Calculated properties

Q: What does r²SCAN+rVV10 give for cobalt ditelluride (R-3m)?
A: The calculated electronic band gap is 0.00 eV.
When CoTe2 (Pnnm) is measured, the band gap is 0 eV (a metal, no gap).

Q: What does r2SCAN give for B₂K₃O₁₂Ta₃ (P-62m)?
A: The ε(0) is 41.4.

Task: estimate the r2SCAN result for Li2AgSi (F-43m).
Answer: formation energy from the elements -0.25 eV atom⁻¹

Task: estimate the linear response in PBEsol result for L12 ZrRh3 (Pm-3m).
Answer: total EPC strength 0.39

Q: What does r²SCAN+rVV10 give for Ca₆N₃P (R3)?
A: The net magnetization is 0.00 μB/atom.

Q: What does PBEsol give for LiGa2VN4 (I-42m)?
A: The volume is 11.1 Å³ per atom.

Q: What does r2SCAN give for Cu₆P₂Se (I4/mmm)?
A: The formation energy from the elements is -0.11 eV atom⁻¹.

Task: estimate the G0W0 with spin-orbit coupling result for AsNaSe₂ (Pm).
Answer: calculated electronic band gap 0.73 eV
Experiment gives AsNaSe2 (Pc) an optical gap of 1.87 eV (roughly, from a Tauc plot that assumes a direct gap, at room temperature, by diffuse reflectance, on a powder).